{"compound": "Sn2TiSe6", "space_group": "R-3", "method": "DFT-LDA", "remark": "doubtful: it relaxed to a cell whose proportions differ from the given one's by over 8%", "volume per atom [Å³/atom]": 23.2}
{"compound": "In2Pb", "space_group": "C2/m", "method": "r²SCAN", "volume per atom [Å³/atom]": 28.1}
{"compound": "ZrHfC2", "space_group": "#160", "method": "GGA-PBEsol", "volume per atom [Å³/atom]": 15.8}
{"compound": "HfNb3CN3", "space_group": "#221", "method": "GGA-PBEsol", "volume per atom [Å³/atom]": 10.9}
{"compound": "Cs2PbBr4", "space_group": "C2/m", "system": "+2% biaxial strain in the (010) plane", "method": "PET-OMat-S (machine-learned potential)", "volume per atom [Å³/atom]": 43.6}
{"compound": "TiGeO4", "space_group": "#65", "method": "PET-MAD-S 1.6 (machine-learned potential)", "volume per atom [Å³/atom]": 9.9}
{"compound": "Sr3Zn3BiAs2H3", "space_group": "R3", "system": "at 5 GPa", "method": "GGA-PBEsol", "volume per atom [Å³/atom]": 17.6}
{"compound": "HfTiV4Mn6", "space_group": "I4/mmm", "method": "SevenNet-0 (machine-learned potential)", "volume per atom [Å³/atom]": 12.7}
{"compound": "Ga2AsBi", "space_group": "#160", "method": "PET-OMat-S (machine-learned potential)", "volume per atom [Å³/atom]": 28.7}
{"compound": "KNCO", "space_group": "#160", "method": "HSE", "volume per atom [Å³/atom]": 20.4}
{"compound": "VTiSiC3", "space_group": "P3m1", "system": "at 3 GPa", "method": "PET-OMat-S (machine-learned potential)", "volume per atom [Å³/atom]": 11.6}
{"compound": "CaMgRh2N2", "space_group": "#123", "method": "r²SCAN", "volume per atom [Å³/atom]": 14.3}
{"compound": "ilmenite-type MgGeO3", "system": "+3% biaxial strain parallel to (10-10)", "method": "rigid-ion Morse (force field)", "volume per atom [Å³/atom]": 10.3, "expt.": "unstrained MgGeO3 (R-3): volume 9.67 Å³/atom (diffraction)"}
{"compound": "Ta2NbCN2", "space_group": "#8", "method": "SG4", "volume per atom [Å³/atom]": 10.8}
{"compound": "ZrTiGe2O8", "space_group": "#71", "system": "at 5 GPa", "method": "r2SCAN+SOC", "volume per atom [Å³/atom]": 10.3}
{"compound": "SrAl4O7", "space_group": "#15", "system": "+1% biaxial strain parallel to (001)", "method": "CHGNet 0.3.0+D3(BJ) (machine-learned potential)", "volume per atom [Å³/atom]": 13.4, "expt.": "unstrained SrAl4O7 (C2/c): volume 13.03 Å³/atom (diffraction)"}
{"compound": "1T-PtS2", "space_group": "#164", "method": "HSE06+D3", "volume per atom [Å³/atom]": 18.5, "expt.": "volume 18.26 Å³/atom (diffraction)"}
{"compound": "AlB2N3", "space_group": "#44", "system": "uniaxially strained by -1% along [010]", "method": "GGA-PBEsol", "volume per atom [Å³/atom]": 7.2}
{"compound": "In3AlPNSb2", "space_group": "#6", "method": "HSE12s", "volume per atom [Å³/atom]": 24.7}
{"compound": "Sr4SnTe5", "space_group": "#139", "system": "uniaxially strained by -0.75% along [001]", "method": "GGA-PBEsol", "volume per atom [Å³/atom]": 34.9}
{"compound": "2H-WS2", "system": "uniaxially strained by +1.5% along [11-20]", "method": "vdW-DF-cx", "volume per atom [Å³/atom]": 17.8, "expt.": "unstrained WS2 (P63/mmc): volume 17.68 Å³/atom (diffraction)"}
{"compound": "CdZn3Se4", "space_group": "#160", "system": "+1.2% biaxial strain parallel to (11-20)", "method": "Stillinger-Weber (force field)", "volume per atom [Å³/atom]": 24.3}
{"compound": "Rh3Pd3Zn3InGa2", "space_group": "#35", "method": "optPBE-vdW", "volume per atom [Å³/atom]": 14.9}
{"compound": "CoGe2", "space_group": "#225", "method": "GGA-PBEsol", "volume per atom [Å³/atom]": 14.6}
{"compound": "MgTa2O6", "space_group": "#12", "method": "PBEsol+U", "remark": "doubtful: the cells may differ in a second way, such as a distortion that only some of them made, so their differences needn't come from the stated change", "volume per atom [Å³/atom]": 12.3, "expt.": "MgTa2O6 (P42/mnm): volume 11.38 Å³/atom (diffraction)"}
{"compound": "Ga2AlBSb4", "space_group": "#156", "system": "-2% biaxial strain parallel to (0001)", "method": "r2SCAN+SOC", "volume per atom [Å³/atom]": 25.4}
{"compound": "Sc2AlGaN4", "space_group": "#12", "method": "vdW-DF3-opt2", "volume per atom [Å³/atom]": 10.1}
{"compound": "RuCuGaAl", "space_group": "#216", "method": "r2SCAN+D3(BJ)-ATM", "volume per atom [Å³/atom]": 13.1}
{"compound": "Fr2BaCl4", "space_group": "#139", "method": "rMS-RPBEl", "volume per atom [Å³/atom]": 49.7}
{"compound": "MgHgSn2P4", "space_group": "#82", "method": "PET-MAD-S 1.6 (machine-learned potential)", "volume per atom [Å³/atom]": 25.3}
{"compound": "NaPt2Se3", "space_group": "#166", "method": "r2SCAN0", "volume per atom [Å³/atom]": 22.8}
{"compound": "Ga6N2P3As", "space_group": "#156", "method": "GGA-PBEsol", "volume per atom [Å³/atom]": 17.4}